Compound	Space group	Case	expt.	Method	Calculated E_gap [eV]
WMoTe4	Cmm2	sheet, 3 layers	-	HSE06	1.5
ilmenite-type CaSnO3(10-11) surface	-	9.1 Å thick layer	bulk CaSnO3 (R-3): band gap 4.4 eV (powder, optical absorption)	HISS+SOC	4.7
monoclinic Hf2SnSe6	C2/m, no. 12	-	-	HSE06+D3	0.9
cubic ordered ZnTe0.75S0.25	P-43m, no. 215	-	-	HSE06	2.0
InGaSb2	Pmn21	(100) surface, 11.1 Å film	bulk Ga0.5In0.5Sb (alloy, F-43m): band gap 0.43 eV	HSEsol	1.0
Pd2Al	-	(001) film, around 15 angstroms thick, outermost palladium swapped out for gold	-	r²SCAN	0.0
monoclinic Pb6S5Te(110) surface	P2/m, no. 10	7.3 Å thick layer	-	LDA	0.9
monoclinic Mg2Zn2Sn3HgTe8	C2, no. 5	-	-	PBEsol	0.3